First-principles data

[hybrid DFT (HSE06)] C-type Lu2Si2O7, niobium-for-silicon substitution (Nb_Si), 1 in 6: calculated widest DOS gap near the Fermi level E_F = 4.085 eV, calculated HOMO-LUMO gap = 2.010 eV, total magnetization of the cell = 1 μ_B; vs experiment: undoped Lu2Si2O7 (C2/m): optical gap = 7.15 eV (10 K, exciton peak in synchrotron VUV luminescence excitation)
[DFT (r2SCAN)] Sc6PtSe5 (space group C2/m), (010) slab, 11.5 Å film: valence band maximum below the vacuum level = 2.99 eV